Task: estimate the r2SCAN result for orthorhombic lead mercury fluoride PbHgF₄ (space group Fddd).
Answer: density 8.52 g/cm³ and cohesive energy 3.22 eV/atom

Task: estimate the r2SCAN+rVV10 result for PrZnSb2 (space group P4/nmm).
Answer: volume 26 Å³/atom

Q: What does r2SCAN give for orthorhombic potassium europium magnesium germanide KEu₂Mg₄Ge₄ (space group Immm)?
A: The largest atomic moment is 6.81 μB, the magnetisation is 0.00 T, the size of the spin polarisation at Fermi level is 0.0 % and the lead of parallel spins over the best other order is -3 meV per magnetic atom.

Q: What does r2SCAN give for SrAl2ThO6 (space group R32)?
A: The volume is 11 Å³/atom.

Q: What does r2SCAN give for tetragonal Y-Cu-Ga compound YCu₂Ga₂ (space group I4/mmm)?
A: The formation energy is -0.5 eV/atom.

Task: estimate the r2SCAN result for orthorhombic Hf-Fe-Co compound HfFeCo (space group Imma).
Answer: volume 14 Å³/atom

Q: What does r2SCAN+rVV10 give for orthorhombic Na-Ba-Bi compound NaBaBi (space group Pnma)?
A: The volume is 36 Å³/atom.
Experiment gives NaBaBi (P-62m) a volume of 36.16 Å³/atom (diffraction).

Task: estimate the HSE06 result for Zr2I3Br3 (space group P-62m).
Answer: computed least direct gap 1.16 eV

Q: What does HSE06 give for monoclinic bismuth gold oxide BiAuO₂ (space group C2/c)?
A: The computed least direct gap is 2.46 eV.

Task: estimate the r2SCAN+D4 result for monoclinic bismuth(III) chloride (BiCl₃) (space group P2₁/c).
Answer: formation energy -1.2 eV/atom
As measured, BiCl3 (phase not stated) has a formation enthalpy of -379.1 kJ/mol (298 K).

Q: What does r2SCAN give for trigonal nickel hafnium sulfide Ni₄Hf₄S₁₁ (space group P3̄m1) (remark: the magnetic order is undecided)?
A: The largest atomic moment is 0.17 μB, the magnetisation is 0.00 T, the size of the spin polarisation at Fermi level is 0.0 % and the lead of parallel spins over the best other order is 0.0 meV per magnetic atom.

Q: What does r2SCAN give for cubic Au-Ti-In compound Au₂TiIn (space group Fm3̄m)?
A: The density is 12.83 g/cm³, the energy above competing phases is 77 meV/atom, the cohesive energy is 3.80 eV/atom and the states at Fermi level is 0.49 per eV per atom.

Task: estimate the r2SCAN+rVV10 result for CF2 (space group Pnma).
Answer: formation energy -1.5 eV/atom

Q: What does r2SCAN give for trigonal lithium yttrium phosphide Li₃YP₂ (space group P3̄m1)?
A: The net magnetic moment is 0.0 μB/atom.

Q: What does r2SCAN give for orthorhombic strontium beryllium manganese nitride Sr₂BeMnN₄ (space group Cmc2₁)?
A: The computed band gap is 0.2 eV.

Q: What does r2SCAN+U give for monoclinic MgNiP₂O₇ (space group C2)?
A: The largest atomic moment is 1.74 μB, the magnetisation is 0.00 T and the lead of parallel spins over the best other order is -2 meV per magnetic atom.